First-principles data

PET-OMat-S (machine-learned potential) gives HfPdCoSi2 (I-4m2, #119) a V/N of 15 A^3/atom.
r2SCAN+D3(BJ) predicts that ZnHfN2 (I-42d, #122) (ε_biax = +2.4% in the (001) plane) has a V/N of 14 A^3/atom.
PBEsol gives nickel ditelluride (NiTe2) (Pa-3, #205) a V/N of 21 A^3/atom. Experimentally, NiTe2 (P-3m1) has a volume of 22.94 Å³/atom (diffraction).
PBEsol predicts that CuAuSb4 (Fdd2, #43) has a V/N of 24 A^3/atom.
BEEF-vdW gives AlInSe2 (Cm, #8) a V/N of 24 A^3/atom.
CHGNet 0.3.0+D3(BJ) (machine-learned potential) gives Ba2WO5 (Pnma, #62) a V/N of 16 A^3/atom.
LDA gives InAl2P2N (Imm2) a V/N of 18 A^3/atom.
MACE-MPA-0 (machine-learned potential) predicts that AuInAg2 (P4mm, #99) has a V/N of 19 A^3/atom.
BEEF-vdW predicts that GaAl3P3As (Amm2) has a V/N of 22 A^3/atom.
PBEsol predicts that CsNaOsO4 (I-4, #82) (ε_biax = -1.5% in the (100) plane) has a V/N of 23 A^3/atom.
SevenNet-0 (machine-learned potential) predicts that Cu2SiS2Te (Imm2, #44) has a V/N of 21 A^3/atom.
BEEF-vdW gives NiPdZn2As2 (P-4m2, #115) (-1.5% uniaxial deformation along [100]) a V/N of 17 A^3/atom.
r2SCAN gives PdAu2InSb2 (P-4m2, #115) a V/N of 23 A^3/atom.
GFN1-xTB (tight binding) gives wurtzite beryllium telluride (at 4 GPa) a V/N of 21 A^3/atom.
SevenNet-l3i5 (machine-learned potential) predicts that MgAg2GeS4 (I-42m, #121) has a V/N of 23 A^3/atom.
PET-OMAD-S (machine-learned potential) predicts that K2ZnGeCl6 (R3) (+3% biaxial strain in the (10-10) plane) has a V/N of 32 A^3/atom.
PBEsol+D3(BJ) predicts that Cs3KAu2AsP (Pm, #6) has a V/N of 30 A^3/atom.
r2SCANh gives GaAlIn2SbAs3 (Pmm2, #25) a V/N of 27 A^3/atom.
SevenNet-0+D3(BJ) (machine-learned potential) predicts that antifluorite magnesium silicide (ε_biax = -1% in the (111) plane) has a V/N of 20 A^3/atom. Experiment gives unstrained Mg2Si (Fm-3m) a volume of 21.34 Å³/atom (diffraction).
r2SCAN+SOC predicts that In5GaP5As (P3m1, #156) (ε_biax = +1% in the (11-20) plane) has a V/N of 26 A^3/atom.
SevenNet-l3i5 (machine-learned potential) predicts that RhPt3 (Pmmm, #47) has a V/N of 15 A^3/atom.
SevenNet-0 (machine-learned potential) predicts that InGa3O6 (Cm) has a V/N of 12 A^3/atom.
PET-OMAD-S (machine-learned potential) predicts that CuCNS (P63mc) has a V/N of 17 A^3/atom. In the lab, CuCNS (Pbca) shows a volume of 16.53 Å³/atom (diffraction).
CHGNet 0.3.0 (machine-learned potential) predicts that NaLiCuPS4 (I-4, #82) (ε_biax = -1.6% in the (001) plane) has a V/N of 20 A^3/atom.